First-principles data

Calculations on orthorhombic Ti<sub>2</sub>PtPdSi<sub>2</sub> in Pmn2<sub>1</sub>, #31 with PBEsol yield a minimum optical phonon frequency ω<sub>min</sub> at the Γ point (imaginary modes negative) of 87.96 1/cm.

With PBEsol, we obtain for tetragonal Ru<sub>3</sub>Ni<sub>2</sub>Al<sub>5</sub> in P4/mmm, #123 a bulk modulus B<sub>0</sub> of 197 GPa.

Calculations on trigonal NiCu<sub>3</sub>In<sub>2</sub> in P-3m1, #164 with SCAN+rVV10 yield an average volume per atom of 14.1 Å³ per atom.

Calculations on orthorhombic SrMgZn<sub>2</sub> in Amm2, #38 with optPBE-vdW yield an E<sub>form</sub> of -0.18 eV per atom.

Calculations on TaMoRu3Ag3 in P-6m2, hexagonal with OFR2 yield an average volume per atom of 15.1 Å³ per atom.

With r2SCAN+D3(BJ)-ATM, we obtain for rhombohedral CsICl<sub>6</sub> in R-3m, #166 an average volume per atom of 31.7 Å³ per atom.

Calculations on corundum-type In2O3 in R-3c (-0.75% biaxial strain in the (11-20) plane) with LDA yield an average volume per atom of 12.5 Å³ per atom. In the lab, unstrained In2O3 (R-3c) shows a volume of 12.61 Å³/atom (diffraction).

Calculations on NOClF4 in I4cm with r2SCAN+D3(BJ)-ATM yield an average volume per atom of 14.0 Å³ per atom.